{"formula": "GaCdAg6", "sg": "P4/mmm", "xc": "OFR2", "average volume per atom [Å³ per atom]": 17}
{"formula": "AlKSeS", "sg": "P1", "xc": "TM", "remark": "doubtful: it includes the strain energy of another functional's geometry", "E_form [eV atom⁻¹]": -1.2}
{"formula": "BiCs4SbO5", "sg": "Cm", "xc": "HSE", "calculated electronic band gap [eV]": 3.8}
{"formula": "luzonite (Cu3AsS4)", "case": "at p = 1.5 GPa", "xc": "HSE", "calculated electronic band gap [eV]": 0.8, "experimental value": "Cu3AsS4 (I-42m) at ambient pressure: band gap = 1.2 eV"}
{"formula": "Nb4Mn3Fe", "sg": "Pmmm", "xc": "PBEsol+DMFT", "calculated electronic band gap [eV]": 0.0}
{"formula": "Sc4SSeTe4", "sg": "Cm", "xc": "rVV10", "E_form [eV atom⁻¹]": -1.4}
{"formula": "ordered TaW0.8Mo0.2", "sg": "P4/mmm", "case": "ε_[110] = +3%, uniaxial", "xc": "WC", "electronic density of states near the Fermi level (within about 0.2 eV) [states/eV per atom]": 0.668}
{"formula": "BiCu2In2Sb", "sg": "P-4m2", "case": "at p = 1 GPa", "xc": "r²SCAN", "remark": "doubtful: the k-mesh, or the interpolation on it, may be too coarse", "electronic density of states near the Fermi level (within about 0.2 eV) [states/eV per atom]": 0.463}
{"formula": "LuBiO4", "sg": "P21/c", "case": "+0.5% uniaxial strain along [001]", "xc": "HSE", "cell length a [angstrom]": 7.706, "b lattice parameter [angstrom]": 5.378, "lattice parameter c [angstrom]": 7.703, "ρ [g/cc]": 9.399, "average nearest-neighbor distance [angstrom]": 2.084, "distance from bismuth to the closest atom in its first coordination shell [angstrom]": 2.034}
{"formula": "InCu2BTe4", "sg": "I-4", "xc": "GGA-PBEsol", "remark": "doubtful", "conduction-band effective mass [m0]": 0.38}
{"formula": "U2CoPtGa", "sg": "Pmc21", "xc": "PET-OMat-S (machine-learned potential)", "average volume per atom [Å³ per atom]": 18}
{"formula": "AlCoIrMn", "sg": "P42/mmc", "xc": "r²SCAN", "magnetization M [μ_B/atom]": 1.0}
{"formula": "AuYO2", "sg": "P63/mmc", "case": "ε_[11-20] = +1.5%, uniaxial", "xc": "GGA-PBEsol", "average volume per atom [Å³ per atom]": 16}
{"formula": "Co4N", "sg": "Pm-3m", "case": "+2% uniaxial strain along [001], other dimensions held", "xc": "SevenNet-l3i5 (machine-learned potential)", "strain energy [meV per atom]": 3.358, "uniaxial stress σ (positive in tension) [GPa]": 5.171}
{"formula": "SnSrSb2O8", "sg": "C2/m", "xc": "HSE", "calculated electronic band gap [eV]": 3.3}
{"formula": "SnPdCa", "sg": "P21/c", "xc": "HSE", "calculated electronic band gap [eV]": 0.0}
{"formula": "GaInS3", "sg": "P61", "xc": "r²SCAN", "average volume per atom [Å³ per atom]": 24}
{"formula": "C4H6O4", "sg": "P21/c", "xc": "vdW-DF2", "average volume per atom [Å³ per atom]": 9, "experimental value": "volume = 9.92 Å³/atom (273 K, diffraction)"}
{"formula": "ZrZnO3", "sg": "I4/mcm", "xc": "BLYP", "E_form [eV atom⁻¹]": -2.4}
{"formula": "Cu4Al", "sg": "P213", "case": "-2% biaxial strain in the (110) plane", "xc": "GGA-PBEsol", "remark": "doubtful", "electronic density of states near the Fermi level (within about 0.4 eV) [states/eV per atom]": 0.301}
{"formula": "tetragonal CaTiO3", "sg": "I4/mcm", "case": "-0.75% uniaxial strain along [110]", "xc": "AM05", "remark": "doubtful", "hole effective mass (harmonic mean over directions) [m0]": 1.849}
{"formula": "C16H10CdN4O2", "sg": "P-1", "xc": "LDA", "remark": "doubtful", "conduction-band effective mass [m0]": 6.71}
{"formula": "C10H10F6IN2P", "sg": "C2/m", "xc": "rVV10", "remark": "doubtful", "conduction-band effective mass [m0]": 2.62}
{"formula": "C6H7N3O3", "sg": "P21/c", "case": "under biaxial strain of +1.6% in the (001) plane, other dimensions fixed", "xc": "rVV10", "strain energy [meV per atom]": 0.869, "mean in-plane stress σ_∥ (positive = tensile) [GPa]": 0.888}
{"formula": "Sr3Hf2Se7", "sg": "I4/mmm", "xc": "r²SCAN", "hole effective mass (harmonic mean over directions) [m0]": 0.604}
{"formula": "RbAg2PS4", "sg": "I-42m", "xc": "r2SCAN+D3(BJ)", "E_form [eV atom⁻¹]": -0.6}
{"formula": "Co6Nb7 mu phase", "case": "ε_[11-20] = +1%, uniaxial", "xc": "r²SCAN", "electronic density of states near the Fermi level (within about 0.4 eV) [states/eV per atom]": 1.007, "strain energy [meV per atom]": 1.159, "uniaxial stress σ (positive in tension) [GPa]": 3.022}
{"formula": "IrRuMoO6", "sg": "P3m1", "xc": "GGA-PBEsol", "magnetization M [μ_B/atom]": 0.2}
{"formula": "Sn2NiCo4Au", "sg": "Amm2", "xc": "SevenNet-0 (machine-learned potential)", "E_form [eV atom⁻¹]": 0.1}
{"formula": "Cd5ZnS5Se", "sg": "Cm", "xc": "PET-OMat-S+D3(BJ) (machine-learned potential)", "bulk elastic modulus [GPa]": 59}
{"formula": "Co3W", "sg": "P-6m2", "xc": "PET-OMat-S (machine-learned potential)", "E_form [eV atom⁻¹]": 0.2}
{"formula": "ordered Hf0.5Ti0.5F3", "sg": "Fm-3m", "xc": "sX-LDA", "highest spin moment of any atom [μB]": 1.702}